RuCo2Ni3Al6 intermetallic (space group Pmm2) was studied in r²SCAN, where its V/N equals 11.9 Å^3/atom. Within PET-OMat-S (machine-learned potential), Mo6CoIr (space group Pm-3) is found to have a V/N of 15.0 Å^3/atom. Within GGA-PBEsol, ordered In0.2Ga0.8Sb (space group Imm2) is found to have a V/N of 29.6 Å^3/atom. ordered ZnSiP1.5Sb0.5 (space group C2) was studied in GGA-PBEsol, where its V/N equals 20.5 Å^3/atom. Within GGA-PBEsol, Y2Ni2Al intermetallic (space group Immm) is found to have a V/N of 18.2 Å^3/atom. Within GGA-PBEsol, AgBS2 (space group P21) is found to have a V/N of 17.8 Å^3/atom. Within HSE, Na4PtO4 (sodium platinum oxide) (space group I4/m) is found to have a V/N of 13.4 Å^3/atom. Within PET-OMat-S+D3(BJ) (machine-learned potential), orthorhombic SiAs2 (space group Pbam) is found to have a V/N of 21.9 Å^3/atom. Experimentally, SiAs2 (Pa-3) has a volume of 18.21 Å³/atom (diffraction). Within r²SCAN, Zr3RhPd2Al3 intermetallic (space group P-62m) is found to have a V/N of 17.6 Å^3/atom. Within r²SCAN, Ba2SO5 (space group C2) is found to have a V/N of 18.3 Å^3/atom. FeCaO2Cl (space group C2/m) was studied in GGA-PBEsol (remark: not the ground state), where its V/N equals 15.6 Å^3/atom. Measurements on it find a volume of 16.21 Å³/atom (diffraction). Within BEEF-vdW, ordered Cd0.25Hg0.75S0.25Te0.75 (space group Amm2) is found to have a V/N of 35.2 Å^3/atom. Within r²SCAN, Ti6CoNi5 (space group C2/m) is found to have a V/N of 13.5 Å^3/atom. ordered Cd0.8Zn0.2S0.2Te0.8 (space group Imm2) was studied in Stillinger-Weber (force field), where its V/N equals 30.9 Å^3/atom. YBaSe2H (space group P4/mmm) was studied in GGA-PBEsol, where its V/N equals 25.6 Å^3/atom. Ag2CaTeSe4 (space group Imma) was studied in PET-OMAD-S (machine-learned potential), where its V/N equals 22.8 Å^3/atom. ordered Hf0.7Zr0.3 (space group Immm) was studied in r²SCAN, where its V/N equals 22.5 Å^3/atom. Ca2LaFe3O9 (calcium lanthanum iron oxide) (space group P-3m1) was studied in BEEF-vdW, where its V/N equals 11.2 Å^3/atom. GaIn2PSb2 (space group P3m1) was studied in r²SCAN, where its V/N equals 29.9 Å^3/atom. Within r²SCAN, Ta8VMo3 intermetallic (space group I4mm) is found to have a V/N of 17.0 Å^3/atom. ordered ZnGa1.5Al1.5 (space group C2/m) was studied in r²SCAN, where its V/N equals 16.0 Å^3/atom. Zr2CoNiBi2 (space group P-4m2) was studied in GGA-PBEsol, where its V/N equals 19.5 Å^3/atom. Within GGA-PBEsol, Pb2SnSSe2 (space group Cm) is found to have a V/N of 26.8 Å^3/atom. Within r²SCAN, Ta3WN4 (tantalum tungsten nitride) (space group C2) is found to have a V/N of 10.6 Å^3/atom.